With BLYP, we obtain for tetragonal Eu2ZnGe2OS6 (P-421m, tetragonal) an enthalpy of formation of -1.27 eV atom⁻¹.
With HSE, we obtain for L10 FePt an enthalpy of formation of -0.51 eV atom⁻¹. Measurements on it find a formation enthalpy of -45.9 kJ/mol (give or take 0.02).
Calculations on tetragonal Mo5Si3 with DFT-LDA yield an enthalpy of formation of -0.45 eV atom⁻¹. When Mo5Si3 (I4/mcm) is measured, the formation enthalpy is -309.62 kJ/mol (298 K).
Calculations on gamma-Ge3N4 (Fd-3m, cubic) with BLYP yield an enthalpy of formation of 0.33 eV atom⁻¹. In experiments on Ge3N4 (phase not stated), the formation enthalpy is -61.9 kJ/mol (298 K).
With r2SCAN-L, we obtain for Cs2CdGe3S8 (P212121) an enthalpy of formation of -0.81 eV atom⁻¹.
Calculations on ScRh3 (Pm-3m) with PET-OMat (a learned potential that was trained on PBE), at its own relaxed structure and not DFT's yield an enthalpy of formation of -0.59 eV atom⁻¹. Measurements on ScRh3 (Pm-3m) find a formation enthalpy of -207 kJ/mol (give or take 0.015, by direct synthesis calorimetry).
Calculations on FeAl2O4 (Fd-3m) with r2SCANh yield an enthalpy of formation of -2.83 eV atom⁻¹. Experimentally, it has a formation enthalpy of -1995 kJ/mol (298 K, Barin's thermochemical tables).
With r2SCAN+D4, we obtain for cubic Pd2ZrIn (Fm-3m, cubic) an enthalpy of formation of -0.76 eV atom⁻¹.
Calculations on NaCl-type DyAs with revPBE yield an enthalpy of formation of -1.50 eV atom⁻¹. As measured, it has a formation enthalpy of -78.1 kcal/mol (NaCl structure).
With BLYP, we obtain for tetragonal PbO (P4/nmm, tetragonal) (remark: it relaxed far from the starting structure) an enthalpy of formation of -1.22 eV atom⁻¹. When PbO (P4/nmm) is measured, the formation enthalpy is -217.3 kJ/mol (litharge, 298 K).
Calculations on rhombohedral MnPSe3 (R-3, rhombohedral) with r2SCAN0 yield an enthalpy of formation of -0.66 eV atom⁻¹.
With MS2, we obtain for MoPt2-type VPt2 (Immm) an enthalpy of formation of -0.63 eV atom⁻¹. Experiment gives it a formation enthalpy of -111.6 kJ/mol (direct synthesis calorimetry at 1473 K).
With r2SCAN-L, we obtain for rock salt BaTe (Fm-3m, cubic) an enthalpy of formation of -2.04 eV atom⁻¹. Experiment gives it a formation enthalpy of -266 kJ/mol (NaCl type (B1), 298 K).
With PET-MAD (a learned potential that was trained on r2SCAN), at its own relaxed structure and not DFT's, we obtain for B2 YRh an enthalpy of formation of -0.91 eV atom⁻¹. As measured, it has a formation enthalpy of -152 kJ/mol.
Calculations on Re2O7 (P212121) with GGA-PBEsol yield an enthalpy of formation of -1.56 eV atom⁻¹. Measurements on it find a formation enthalpy of -1243.5 kJ/mol (298 K).
Calculations on NdVO4 (I41/amd) with PBE0 yield an enthalpy of formation of -3.15 eV atom⁻¹.
Calculations on orthorhombic LuFeO3 with vdW-DF-cx yield an enthalpy of formation of -2.52 eV atom⁻¹.
With r2SCAN+rVV10, we obtain for orthorhombic MoI2 (Cmce, orthorhombic) an enthalpy of formation of -0.44 eV atom⁻¹. Experimentally, it has a formation enthalpy of -105 kJ/mol, or -0.363 eV/atom.
With r2SCAN+rVV10, we obtain for monoclinic Bi4O3(BO3)2 (P21/c, monoclinic) an enthalpy of formation of -1.82 eV atom⁻¹.
Calculations on B2 HfCo (Pm-3m, cubic) with GGA-PBEsol yield an enthalpy of formation of -0.39 eV atom⁻¹. As measured, it has a formation enthalpy of -85.7 kJ/mol (by direct synthesis calorimetry).
With HSE06+D3, we obtain for LaPdBi (F-43m) an enthalpy of formation of -1.23 eV atom⁻¹.
Calculations on wurtzite GaN with LAK yield an enthalpy of formation of -0.65 eV atom⁻¹. In the lab, it shows a formation enthalpy of -130 kJ/mol (a quantity whose measured values have been debated).
With rVV10, we obtain for weissbergite (TlSbS2) an enthalpy of formation of -0.39 eV atom⁻¹.
Calculations on monoclinic CaB3O3(OH)5·4H2O (P21/c, monoclinic) with LAK yield an enthalpy of formation of -1.65 eV atom⁻¹.